Formula & Space group & Functional & Computed band gap [eV] & measured \\
\hline
RhTe2 & Pnnm & vdW-DF-cx & 0.0 & RhTe2 (Pa-3): band gap 0 eV (a metal, no gap) \\